Computed values

DFT-r2SCAN run on calcite lutetium borate (R-3c), biaxially strained by +1% in the (0001) plane finished: computed smallest direct gap = 5.997 eV
DFT-PBEsol run on ordered MoS₀.₅Se₁.₅, ultrathin sheet, biaxially strained in plane by +1.5% finished: computed smallest direct gap = 1.455 eV
DFT-HSE06 run on ordered Sc₀.₂₅Al₀.₇₅N (P-43m), at the lattice parameters of GaAl₃N₄ finished: computed smallest direct gap = 4.970 eV
DFT-HSE06 run on ordered Sc₀.₅Al₀.₅N (P4/mmm), biaxially strained by +3% in the (100) plane finished: computed smallest direct gap = 1.758 eV
HSE06@PBE run on ordered NaTa₀.₅Nb₀.₅O₃ (Pmm2) finished: computed smallest direct gap = 4.047 eV
DFT-HSE06 run on TiSnS₄ (Pc), biaxially strained by -1.2% in the (001) plane (remark: doubtful: the k-points may have missed a band edge, or a crossing of bands) finished: computed smallest direct gap = 0.920 eV
HSE06@PBE run on PtSSe, ultrathin sheet finished: computed smallest direct gap = 2.261 eV
DFT-HSE06 run on lithium scandate (LiScO₂) (P4₁2₁2), at the lattice parameters of LiAlO₂ finished: computed smallest direct gap = 6.174 eV
HSE06@PBE run on lithium metaarsenite (LiAsO₂) (P4mm), at the lattice parameters of LiSbO₂ finished: computed smallest direct gap = 2.618 eV
GW (G₀W₀@PBE) run on BAl3N4 (P-43m) finished: computed smallest direct gap = 4.636 eV
MS2 run on alpha-germanium selenide finished: computed smallest direct gap = 1.034 eV [measured: smallest direct gap = 1.21 eV (orthorhombic layered, 300 K, photoreflectance)]
PBEsol+D3 run on ordered Ga₁.₅Al₀.₅O₃ (Cm), +0.8% uniaxial deformation along [010] finished: computed smallest direct gap = 2.300 eV [measured: Ga1.5Al0.5O3 (alloy, monoclinic beta, C2/m): band gap = 5.15 eV (film, XPS energy loss onset)]
DFT-PBEsol run on ordered MnHf₀.₅Ti₀.₅O₃ (R3) finished: computed smallest direct gap = 1.623 eV
PBE0@PBE run on GeSi₂O₆ (C2), (001)-plane biaxial strain: +1.5%, cell clamped out of plane finished: computed smallest direct gap = 7.408 eV
DFT-r2SCAN run on zincblende Si₀.₅Ge₀.₅ finished: computed smallest direct gap = 2.130 eV
DFT (LDA) run on ScGe₂SbTe₅ (P3m1), biaxially strained by -2% in the (0001) plane (remark: doubtful: the gap is so narrow that the bands may be crossed or inverted) finished: computed smallest direct gap = 0.297 eV
revPBE run on BiSbTe3, sheet finished: computed smallest direct gap = 1.103 eV
r2SCAN+D3(BJ) run on ordered W₀.₂₅Mo₀.₇₅S₁.₅Se₀.₅ (Cm) finished: computed smallest direct gap = 1.570 eV
PW91 run on rhombohedral BiAlO₃, -1.2% uniaxial deformation along [0001] finished: computed smallest direct gap = 3.044 eV
DFT (LDA) run on TlAlCl4 (I4/mcm) finished: computed smallest direct gap = 3.353 eV
HSE06@PBE run on Zr3GeO8 (Cmmm), on the lattice of Sn3GeO8 finished: computed smallest direct gap = 4.210 eV
DFT-PBEsol run on Na4Mg2SeS3 (Fmm2), +4.5% uniaxial strain along [010], other dimensions held finished: computed smallest direct gap = 2.397 eV
DFT-PBEsol run on zinc oxide (ZnO), biaxially strained by +1.5% in the (0001) plane finished: computed smallest direct gap = 0.738 eV [measured: unstrained ZnO (wurtzite, P63mc): band gap = 3.2 eV]
MS2 run on Sc₂AlN₃ (Immm), biaxially strained by +0.5% in the (001) plane finished: computed smallest direct gap = 1.998 eV